Calculated properties

chalcopyrite CuGaS2 in I-42d (-1% uniaxial strain along [110]) was studied in r²SCAN, where its average volume per atom equals 18.5 Å³ per atom. In the lab, unstrained CuGaS2 (I-42d) shows a volume of 18.72 Å³/atom (diffraction).
Within GGA-PBEsol, ScZnAlSn in Pmmm is found to have an average volume per atom of 18.2 Å³ per atom.
Zn6SSe2Te3 in Pm ((001)-plane biaxial strain: +1.5%) was studied in Stillinger-Weber (force field), where its average volume per atom equals 25.6 Å³ per atom.
Ti2W5 in C2/m was studied in EAM (force field), where its average volume per atom equals 16.3 Å³ per atom.
Mg2VSb3 in Cmcm was studied in GGA-PBEsol, where its average volume per atom equals 26.1 Å³ per atom.
Ti in R-3m (-0.8% uniaxial strain along [1-100]) was studied in PET-OMAD-S (machine-learned potential), where its average volume per atom equals 16.7 Å³ per atom. Measurements on unstrained Ti (P63/mmc) find a volume of 17.66 Å³/atom (diffraction).
Ti3Nb4N7 in R-3m was studied in PET-OMat-S (machine-learned potential), where its average volume per atom equals 10.4 Å³ per atom.
WTiSn2Se8 in C2/m was studied in r²SCAN, where its average volume per atom equals 25.7 Å³ per atom.
CuZrF6 in P2/c was studied in SevenNet-l3i5 (machine-learned potential), where its average volume per atom equals 15.4 Å³ per atom.
Zn7Se6Te in R3m was studied in r²SCAN, where its average volume per atom equals 23.5 Å³ per atom.
Within HSE06, K2TeBr4I2 in C2/m is found to have an average volume per atom of 39.4 Å³ per atom.
Hf2Si in I4/mcm (-1.5% uniaxial strain along [100]) was studied in OFR2, where its average volume per atom equals 18.1 Å³ per atom.